CrSnO2 [R-3m, rhombohedral], temperature: 300 by r2SCAN (remark: without scattering by electrons or spins; metallic, and in good metals electrons carry most of the heat; the lattice part leaves out scattering by electrons, so may be too high) -> maximum directional lattice thermal conductivity at room temperature from the Boltzmann transport equation with r2SCAN 29.89 W/m-K, directionally averaged lattice thermal conductivity κ_l at room temperature for a monoisotopic composition (Peierls–Boltzmann equation, r2SCAN) 23.85 W/m-K, aa component of the lattice thermal conductivity tensor at room temperature (BTE with r2SCAN force constants) 29.89 W/m-K, b-axis κ_l at room temperature obtained by solving the BTE with the r²SCAN functional 29.89 W/m-K, r2SCAN BTE lattice thermal conductivity along c at room temperature 10.53 W/m-K
Ni7RhSi8 [P-1, triclinic] by r2SCAN -> crystal density 6.28 g cm⁻³, energy relative to competing phases 2 meV per atom, atomisation energy per atom 5.23 eV per atom, N(E_F) 0.25 per eV per atom
Li2CoSnO4 [P2/m, monoclinic] by HSE06 -> calculated smallest valence-to-conduction band separation at the same k-point 3.50 eV, crystal density 5.36 g cm⁻³, energy relative to competing phases 24 meV per atom
(001) BaAl2Si2 surface [Pnma, orthorhombic] by the study of adsorption in HSE06 (starting from r2SCAN's structures) (remark: at this coverage) -> hydrogen adsorption energy calculated with the HSE06 hybrid functional -0.608 eV, HSE06 adsorption energy of CO -0.36 eV, ΔE_ads(H) − ΔE_ads(CO) (HSE06) -0.25 eV
boron subarsenide (B6As) by r2SCAN+rVV10 -> mean linear thermal expansion coefficient at room temperature within the full quasi-harmonic approximation (r2SCAN) 3.2 ppm/K, proportion of the positive part of the thermal expansion coefficient α at room temperature cancelled by phonons with Grüneisen parameter γ < 0, from the r2SCAN functional 1 %; vs expt.: linear thermal expansion coefficient 5.1 10⁻⁶/K (298 to 1280 K, synchrotron X-ray powder diffraction)
Ho2GaSb4 [P-4m2, tetragonal] by r2SCAN+rVV10 -> compression modulus 61 GPa
Sc2Ni21B6 [Fm-3m] by r2SCAN -> crystal density 8.05 g cm⁻³, energy relative to competing phases -12 meV per atom, atomisation energy per atom 5.27 eV per atom, N(E_F) 0.52 per eV per atom
Cu11Ga3 [Amm2], (011) surface by r2SCAN -> surface energy per unit area 1.41 J/m²
dinickel germanide [Pnma, orthorhombic] by r2SCAN -> crystal density 9.10 g cm⁻³, energy relative to competing phases 4 meV per atom, atomisation energy per atom 4.64 eV per atom, N(E_F) 0.51 per eV per atom
Pb2CdO2I2 [C2/m] by the RPA on parting layers (on PBEsol's orbitals, with r2SCAN+rVV10's spacing and relaxation) -> E_exf (RPA) 19.1 meV Å⁻²
barium cyanate [R-3c, rhombohedral] by r2SCAN+rVV10 -> formation energy from the elements -1.41 eV per atom
BaLa2BeO5 [P2_1/c, monoclinic] by HSE06 -> calculated smallest valence-to-conduction band separation at the same k-point 5.41 eV